Simulation summary

DFT-HSE06 predicts that ordered TaZrInAl₀.₅Ga₀.₅ (#99) ((3,3) superlattice) has a V/N of 19 Å³ per atom.
PET-MAD-S 1.6 (machine-learned potential) gives Ti (Im-3m) a V/N of 17 Å³ per atom. Experimentally, it has a volume of 17.68 Å³/atom (298 K, diffraction).
DFT-PBEsol gives ordered Na₀.₅Li₀.₅ScS₂ (#156) ((3,3) superlattice) a V/N of 19 Å³ per atom.
SCAN predicts that ScInTe2 (P-3m1) (1 + 1 superlattice) has a V/N of 31 Å³ per atom.
DFT-r2SCAN gives CdSc₂O (#166) a V/N of 17 Å³ per atom.
PET-MAD-S 1.6 (machine-learned potential) gives Cu₂SnSb (#187) a V/N of 19 Å³ per atom.
TPSSh gives LaAlTeSe (#6) ((1,1) superlattice) a V/N of 27 Å³ per atom.
DFT-PBEsol predicts that NaCl-type HgTe has a V/N of 27 Å³ per atom. Experiment gives HgTe (F-43m) a volume of 34.01 Å³/atom (diffraction).
DFT-PBEsol gives VCoGe₂ (#129) a V/N of 13 Å³ per atom.
DFT-HSE06 gives RbScSeS (#7) ((2,2) superlattice) a V/N of 26 Å³ per atom.
DFT-HSE06 gives LiCa2CuO4 (P4/mmm) a V/N of 12 Å³ per atom.
BEEF-vdW gives ZrSnO₄ (#59) ((2,2) superlattice) a V/N of 12 Å³ per atom.